## NaBaTeF (space group P4/nmm)
DFT-r2SCAN results
bulk modulus: 35 GPa

## orthorhombic Gd2TiO5
HSE06, of the electrons alone, at long wavelengths results
refractive index: 1.993
birefringence: 0.021

## Ti4V2Ga2Ge4C3 (space group C2/c)
DFT-r2SCAN results
volume: 13.9 Å³ per atom

## neodymium aluminate (space group Cmcm)
DFT-HSE06 results
remark: 4f levels left out
calculated least direct gap: 5.83 eV
calculated band gap with spin-orbit coupling: 5.83 eV

## SrCaLaCu2ZnSi3 (space group C2/m)
DFT-r2SCAN results
net magnetic moment: 0.00 μB per atom

## RaPo (space group Fm-3m), (100)-oriented surface
the study of adsorption in HSE06 (starting from r2SCAN+rVV10's structures) results
adsorption energy of S by HSE06: 0.45 eV

## Pd3Cu (space group P-3m1)
DFT-r2SCAN results
calculated band gap: 0.00 eV

## thorium monosilicide (space group I4_1/amd)
r2SCAN+rVV10 results
calculated band gap: 0.00 eV

## RuV26N27 (space group P-6m2)
DFT-r2SCAN results
density: 6.50 g/cm³
energy above competing phases: 20 meV/atom
cohesive energy: 6.03 eV/atom
states at Fermi level: 0.10 per eV per atom

## Li8PbHg4Sn3Te16 (space group Pm)
r2SCAN+rVV10 results
shear modulus: 10 GPa
Young's modulus: 26 GPa

## YOF (space group Pnma)
DFT-r2SCAN results
formation energy: -4.16 eV per atom
observed: YOF (R-3m): formation enthalpy = -1235 kJ/mol, or -4.266 eV/atom (powder, 298 K, oxide melt drop solution calorimetry)

## YAl4N5 (space group P6_3mc)
DFT-r2SCAN results
net magnetic moment: 0.00 μB per atom